Calculated properties

Cd₃MgTe₄ (Amm2, orthorhombic) / DFT (r2SCAN) / lattice parameter a: 4.626 Å / length of lattice vector b: 9.243 Å / c-axis lattice parameter: 13.05 Å
Pt₂IrMn (P4/mmm, tetragonal), silver incorporated on the iridium sublattice, 1/8 substitution / DFT (PBEsol) / lattice parameter a: 3.826 Å / c-axis lattice parameter: 3.888 Å / mean distance between the dopant and its 12 nearest neighbours: 2.753 Å / change in cell volume per atom: 0.668 %
YCu4 (I4/mmm) / DFT (r2SCAN) / lattice parameter a: 5.817 Å / c-axis lattice parameter: 4.508 Å / density ρ: 7.470 g/cm3 / average nearest-neighbour interatomic distance: 2.408 Å / smallest interatomic separation: 2.295 Å
In4GaN5 (Imm2) / DFT (r2SCAN) / lattice parameter a: 3.453 Å / length of lattice vector b: 17.36 Å / c-axis lattice parameter: 4.897 Å
LaKSiS₄ (P2₁, monoclinic) / DFT (r2SCAN) / lattice parameter a: 6.623 Å / length of lattice vector b: 6.684 Å / c-axis lattice parameter: 8.703 Å
infinite-layer CuSrO₂ / DFT (r2SCAN) / lattice parameter a: 3.906 Å / c-axis lattice parameter: 3.446 Å; vs experiment: a = 3.928, c = 3.433 Å
V₂ZrCaO₈ (I4̄m2, tetragonal) / DFT (r2SCAN) / lattice parameter a: 7.011 Å / c-axis lattice parameter: 6.143 Å
pyrochlore bismuth platinate, cadmium incorporated on the bismuth sublattice, 1/8 substitution / DFT (r2SCAN) / lattice parameter a: 10.38 Å / mean distance between the dopant and its 8 nearest neighbours: 2.445 Å / change in cell volume per atom: -1.367 %